First-principles data

| compound | space group | system | theory | remark | result | lab value |
|---|---|---|---|---|---|---|
| Hf2NbGe | P4/mmm, No. 123 | - | r2SCAN | - | ρ 11.47 g cm⁻³; mean distance to the closest neighbouring atom 2.908 angstrom; cell length a 3.511 angstrom; lattice parameter c 6.139 angstrom; Ge-site bond length averaged over the 14 nearest neighbours 3.097 angstrom | - |
| CuAuCdSiTe4 | I-4, No. 82 | - | r2SCAN | - | enthalpy of formation -0.2 eV/atom | - |
| LaYO3 | P3m1 | -1.5% biaxial strain in the (0001) plane | sX-LDA | - | calculated energy band gap 5.4 eV | - |
| Ca3AsIBr2 | P4/mmm, No. 123 | - | PBEsol | doubtful | mean high-frequency relative permittivity 5.619; mean long-wavelength refractive index 2.370 | - |
| ZrPdGe | P-62m, No. 189 | - | MACE-MPA-0 (machine-learned potential) | - | enthalpy of formation -0.9 eV/atom | - |
| In2Ga5P7 | R3m, No. 160 | - | r2SCAN | - | lowest ω_opt(Γ) (< 0 if imaginary) 39.45 1/cm; isotropic average of the lattice thermal conductivity tensor at 300 K 36.80 W/(m K); κ_ph(300 K) perpendicular to the c axis 43.19 W/(m K); lattice thermal conductivity κ_L along c at 300 K 24.03 W/(m K); average lattice thermal conductivity of the isotopically pure crystal at 300 K 38.27 W/(m K) | - |
| Ba2HFCl2 | P-4m2 | - | SevenNet-l3i5+D3(BJ) (machine-learned potential) | - | enthalpy of formation -2.6 eV/atom | - |
| WS2 (tungsten disulphide) | R-3m, No. 166 | - | rVV10 | - | volume 19 Å^3/atom | WS2 (R3m): volume 17.74 Å³/atom (diffraction) |
| VTa2NbC4 | Cmmm | - | PBEsol | - | compression modulus 329 GPa | - |
| AuMgBi | F-43m, No. 216 | P = 3 GPa | WC | - | mean density of states in a window of roughly ±0.2 eV centred on E_F 0.235 states/eV per atom; mean carrier speed at the Fermi energy 8.664 10⁵ m/s | - |
| ScGaAl2N4 | P3m1 | - | PBEsol | - | hole effective mass (harmonic mean over directions) 0.837 m0; Hill shear modulus 79.07 GPa; Young's modulus E in the Hill approximation 206.8 GPa; elastic tensor component C11 310.4 GPa; elastic tensor component C12 119.5 GPa | - |
| VWRhPt | Pmmm | +1.5% shear strain between [100] and [001] | HSEsol | - | mean density of states in a window of roughly ±0.2 eV centred on E_F 0.384 states/eV per atom; mean carrier speed at the Fermi energy 7.456 10⁵ m/s; energy difference ΔE with respect to the unstrained lattice 1.907 meV/atom; shearing stress 2.958 GPa | - |